hybrid DFT (HSE06) run on SrSiN2 in P21/c finished: computed energy band gap = 4.07 eV [measured: band gap = 4.2 eV (powder, diffuse reflectance)]
DFT (r2SCAN) run on Ti10Sn3Sb3 (10-10) in No. 189 finished: WF = 4.44 eV
DFT (r2SCAN) run on TaMn2Pt9 in No. 123 finished: calculated density = 18.61 g cm⁻³, E_compound − E_competing phases = 16 meV per atom, cohesive energy of the solid = 6.08 eV per atom, DOS at EF = 0.71 per eV per atom
DFT (r2SCAN) run on CeFe4Sb12 in Im-3 finished: calculated density = 7.95 g cm⁻³, E_compound − E_competing phases = 47 meV per atom, cohesive energy of the solid = 3.25 eV per atom, DOS at EF = 0.22 per eV per atom
hybrid DFT (HSE06) run on Mn3Ga2O8 in No. 12 finished: computed smallest direct gap = 3.07 eV
hybrid DFT (HSE06) run on LaPS in No. 62 finished: computed smallest direct gap = 1.29 eV, calculated density = 4.86 g cm⁻³, E_compound − E_competing phases = -66 meV per atom
DFT (r2SCAN) run on LiMgVO4 in No. 63 finished: B0 = 104 GPa
DFT (r2SCAN) run on CsK2Au7 in No. 65 finished: cell volume per atom = 27.6 A^3/atom